Calculated properties

[PET-OMat-S (machine-learned potential)] Mg2NF (space group I41/amd, no. 141), ε_biax = +1% in the (110) plane: mean atomic volume = 11 A^3/atom [expt.: unstrained Mg2NF (I41/amd): volume = 11.00 Å³/atom (diffraction)]
[vdW-DF3-opt1] IrRhCu2 (space group P4mm): mean atomic volume = 13 A^3/atom
[PET-MAD-S 1.6 (machine-learned potential)] cesium cadmium mercury bromide Cs4CdHgBr2 (space group Amm2, no. 38): mean atomic volume = 51 A^3/atom
[r²SCAN+SOC] aluminum boride Al2B (space group P-3m1, no. 164): mean atomic volume = 13 A^3/atom
[LDA] Ag2SnSTe2 (space group Cmc21): mean atomic volume = 29 A^3/atom
[HSE06] strontium thallium gallium phosphide Sr2Tl3GaP4 (space group Cm, no. 8): mean atomic volume = 26 A^3/atom
[r²SCAN+D3(BJ)] TaVGe (space group P4/nmm): mean atomic volume = 15 A^3/atom
[HSE06] Ca2NiPtIn4 intermetallic (space group Amm2, no. 38): mean atomic volume = 22 A^3/atom